Computed values

Formula; Symmetry; System; Theory; Remark; Result; measured
1T-niobium diselenide; -; biaxially strained by -3% in the (0001) plane; PBE+D3(BJ); -; "lattice constant a 3.324 Å; lattice constant c 6.212 Å; density 7.008 g/cm³; mean distance to the nearest neighbour 2.580 Å; shortest distance from Nb to its first shell of neighbours 2.580 Å; longest distance from Nb to its first shell of neighbours 2.580 Å"; "unstrained NbSe2 (1T, P-3m1): a = 3.53, c = 6.29 Å; unstrained NbSe2 (P63/mmc): density = 6.25 g/cm³"
MnZrO3; R-3; -; PBEsol; -; "density 5.385 g/cm³; mean distance to the nearest neighbour 2.049 Å; lattice constant a 5.393 Å; lattice constant c 14.26 Å; mean distance from the Zr site to its 6 nearest neighbours 2.105 Å"; -
MgI2O6; P21; -; PBE; doubtful: the k-points may have missed a band edge, or a crossing of bands; mean electron mass 2.57 electron masses; -
ordered In0.8Al0.2As0.2Sb0.8; R-3m; -; r²SCAN; -; "density 6.637 g/cm³; mean distance to the nearest neighbour 2.919 Å; lattice constant a 4.162 Å; lattice constant c 52.44 Å; mean distance from the Al site to its 6 nearest neighbours 2.863 Å"; -
ordered Ga0.5Al0.5As; Cm; -; PBEsol; -; "lattice constant a 13.34 Å; lattice constant b 4.024 Å; lattice constant c 6.962 Å; density 4.450 g/cm³; mean distance to the nearest neighbour 2.461 Å; β of the conventional cell 100.1 °"; -
BiAsN2F2; C2/c; -; PBE+D3(BJ); -; "lattice constant a 7.372 Å; lattice constant b 12.06 Å; lattice constant c 5.239 Å; density 6.301 g/cm³; mean distance to the nearest neighbour 1.834 Å; β of the conventional cell 127.7 °"; -
elpasolite Cs2LiLuCl6; -; -; r²SCAN; without LO-TO splitting; top optical phonon 287 cm⁻¹; -
NbRuCuAl; Pmmm; biaxially strained by +0.8% in the (001) plane; PBEsol; -; volume 14.4 Å³ per atom; -
Pb3Ge7; Cm; -; PBE; -; density of states within about 0.2 eV of the Fermi level 0.121 states/eV per atom; -
MgCu4S4Se; R3m; -; PET-OMat-S (machine-learned potential); -; bulk modulus 72 GPa; -
In4Al2Sb2PN3; Pm; -; PBEsol; -; mean distance from the In site to its first shell of neighbours 2.550 Å; -
Zr4CAs4; I4/mmm; biaxially strained by -3.6% in the (001) plane; PET-OMat-S (machine-learned potential); without LO-TO splitting; top optical phonon 382 cm⁻¹; -
Ga2AlPAs2; I-4m2; biaxially strained by -2.4% in the (100) plane; GFN1-xTB (tight binding); -; volume 22.0 Å³ per atom; -
cadmium bromide; -; ultrathin sheet; r²SCAN; -; mean electron mass 0.39 electron masses; -
Sn2Ge5Te7; C2/m; -; PET-OMAD-S (machine-learned potential); -; volume 27.1 Å³ per atom; -
HfSiC2; P63mc; -; r²SCAN; without LO-TO splitting; top optical phonon 857 cm⁻¹; -
PtNiSi2; Pmn21; -; LDA; -; density of states within about 0.2 eV of the Fermi level 0.271 states/eV per atom; -
NaLaRuTaO6; F-43m; -; PBEsol; -; net moment 0.06 μB per atom; -
TiMoSi2; P21/m; -; WC; -; calculated band gap 0.00 eV; -
RuCoSi4; R-3m; -; LDA; -; density of states within about 0.2 eV of the Fermi level 0.354 states/eV per atom; -
Mg7Ta; Fm-3m; uniaxial [001] strain of +3%; MACE-MPA-0 (machine-learned potential); -; volume 21.2 Å³ per atom; -
NbWSSe3; P3m1; biaxially strained by +0.5% in the (0001) plane; GFN1-xTB (tight binding); -; "density of states within about 0.2 eV of the Fermi level 0.782 states/eV per atom; energy relative to the unstrained cell 0.339 meV/atom; mean in-plane stress, positive in tension 0.702 GPa"; -
scheelite-type yttrium orthovanadate; -; -; PBEsol; -; static permittivity 16.4; YVO4 (I41/amd): static permittivity = 9.9 (polycrystal, microwave dielectric measurement)
ordered Ge0.5Si2Sn0.5C2; P3m1; -; optB88-vdW; doubtful: it includes the strain energy of another functional's geometry; energy of formation 0.25 eV per atom; -